The (010) surface plane of orthorhombic VPtNi intermetallic (#44) (d_slab = 9.1 Å) was studied in PBEsol (remark: doubtful: it includes the strain energy of another functional's geometry), where its surface energy per unit area equals 3.10 J/m2.
triclinic Y₂TaNbO₈ (yttrium tantalum niobium oxide) (#1) was studied in LDA (remark: doubtful: it includes the strain energy of another functional's geometry), where its E_form equals -3.55 eV atom⁻¹.
Within PW91, Tl substituting for Cs in vacancy-ordered double perovskite Cs2TeCl6 (Fm-3m) (1 in 8) is found to have a calculated maximum bandgap in the neighbourhood of the Fermi energy of 2.736 eV and a calculated energy gap between occupied and unoccupied states of 2.736 eV. Experimentally, undoped Cs2TeCl6 (Fm-3m) has an optical gap of 2.51 eV (powder, optical absorption edge).
Within PBEsol, tetragonal HgIn₂S₄ (mercury thioindate) (#141) is found to have a calculated maximum bandgap in the neighbourhood of the Fermi energy of 0.455 eV and a calculated energy gap between occupied and unoccupied states of 0.455 eV. As measured, HgIn2S4 (spinel, Fd-3m) has a band gap of 2.0 eV.
Within PBEsol, the (110) surface plane of cubic EuS (europium monosulfide) (#225) (d_slab = 12.1 Å) is found to have a surface energy per unit area of 1.07 J/m2.
Within PBE, the (100) surface plane of tetragonal BaCuNiAs₂ (barium copper nickel arsenide) (#119) (d_slab = 6.3 Å) is found to have a DOS near E_F (about ±0.2 eV) of 0.844 states/eV per atom.
The (110) surface plane of orthorhombic FeCoNi₂B₂ (iron cobalt nickel boride) (#42) (d_slab = 7.3 Å) was studied in LDA, where its electron work function equals 4.98 eV.
Within CHGNet 0.3.0 (machine-learned potential), the (001) surface plane of cubic Mn (manganese metal) (#213) (d_slab = 7.4 Å) is found to have a surface energy per unit area of 2.04 J/m2.
InGaAl4P6 (Cm) was studied in PBE+D3 (remark: doubtful), where its m_e* equals 0.34 m_e.
The (100) surface plane of orthorhombic VTaO₄ (vanadium tantalum oxide) (#65) (d_slab = 6.6 Å) was studied in PBE, where its DOS near E_F (about ±0.2 eV) equals 0.288 states/eV per atom, its spin polarization near the Fermi level equals 47.96 % and its maximum atom-resolved spin moment equals 1.563 μB.
Within PBE, the (112̄0) rhombohedral Cd₂SSe surface (#160) (d_slab = 8.6 Å) is found to have an electron affinity χ of 4.37 eV.
Within PBEsol, SnGe3 (P3m1) is found to have a DOS near E_F (about ±0.4 eV) of 0.118 states/eV per atom.
A film, in (100) orientation, of Mn₂AlSb (manganese aluminum antimonide) (thickness: approx. 10 Å, indexing: ordered cell, substitution: As for outermost Sb) was studied in r2SCAN, where its DOS near E_F (about ±0.2 eV) equals 0.597 states/eV per atom, its spin polarization near the Fermi level equals -29.98 % and its maximum atom-resolved spin moment equals 3.716 μB.
Neutral Va_O (site 6 of 6) in monoclinic WMoO₆ (tungsten molybdenum oxide) (#6) (32-atom cell, chemical potentials of the pure elements) was studied in rVV10, where its formation energy E_f equals 3.61 eV.
Within PBEsol, neutral Va_N in tetragonal Ca₂ZnN₂ (calcium zinc nitride) (#139) (25-atom supercell) (remark: doubtful: the moment doesn't fit the electron count, so bands are partly filled on this k-mesh) is found to have a total spin magnetic moment of the cell of 0.750 μB and a maximum atom-resolved spin moment of 0.022 μB.
The (100) surface plane of tetragonal LuOs₂Si₂ (lutetium osmium silicide) (#139) (d_slab = 6.2 Å) was studied in PBE (remark: doubtful: it includes the strain energy of another functional's geometry), where its surface energy per unit area equals 2.43 J/m2.
Neutral Va_Zr in polar orthorhombic zirconium oxide (O-rich limit, 24-atom supercell) was studied in r2SCAN (remark: doubtful: it includes the strain energy of another functional's geometry), where its formation energy E_f equals 5.75 eV.
Within PBE, the (112̄0) R8 elemental silicon surface (hydrogen-terminated film, 11.8 Å thick) is found to have a VBM depth below vacuum of 4.55 eV.
Pb substituting for In (site 2 of 3) in In3GaAlSb5 (R3m) (1 in 12) was studied in PBEsol, where its substitution energy equals 0.87 eV.
Within PBEsol, Heusler Co₂SnTi (#225) (remark: doubtful) is found to have a DOS near E_F (about ±0.2 eV) of 0.412 states/eV per atom and a spin polarization near the Fermi level of 36.35 %.
A nanosheet of monoclinic GeSe₂Sn (#11) (2-layer slab) was studied in rev-vdW-DF2, where its calculated bandgap energy equals 0.68 eV.
tetragonal GeNbO₈ScSi (#119) was studied in PBEsol, where its E_form equals -2.70 eV atom⁻¹.
Within PBEsol, HfMoAs2 (Imm2) is found to have a DOS near E_F (about ±0.2 eV) of 0.195 states/eV per atom and an average v_F of 3.184 10⁵ m/s.
Within LDA, a nanosheet of Nb₂S₂SeTe (remark: doubtful) is found to have a DOS near E_F (about ±0.4 eV) of 0.703 states/eV per atom.
Within SevenNet-l3i5 (machine-learned potential), tetragonal MoO₆Te (#103) is found to have a max. Γ phonon freq. (computed cell) of 1015 cm-1.
Within PET-OMAD-S+D3(BJ) (machine-learned potential), a sheet of HfO2 (P-3m1) (1 layer) is found to have a cleaving energy of 0.54 J/m2.
A nanosheet of P-gold monobromide (3-layer slab) was studied in PBE+D3(BJ) (remark: doubtful), where its mean nearest-neighbour (NN) spacing equals 2.488 Å and its height difference Δz between the highest and lowest atoms equals 16.46 Å.
Within PBEsol, the (010) surface plane of orthorhombic Pb₂ZrTiO₆ (lead zirconate titanate 50/50) (#38) (d_slab = 8.0 Å) is found to have a calculated direct band gap of 2.809 eV.
Within PBE, orthorhombic TiIrSi₂ (titanium iridium silicide) (#26) is found to have an atomic volume of 14.3 Å^3/atom.
Within PBE+D3(BJ), a nanosheet of trigonal SSeW (#156) (2-layer slab) is found to have a cleaving energy of 0.63 J/m2.
monoclinic BiGe₂SbSe₄Te (#8) was studied in PBEsol, where its mean bond length at the Te site for 4-fold coordination equals 2.918 Å and its mean bond length at the Se site for 4-fold coordination equals 2.840 Å.
Within r2SCAN+rVV10, Nb_Ti in geikielite (magnesium metatitanate) (#148) (x_Nb = 12.5%) is found to have a total spin magnetic moment of the cell of 1 μB and a maximum atom-resolved spin moment of 0.140 μB.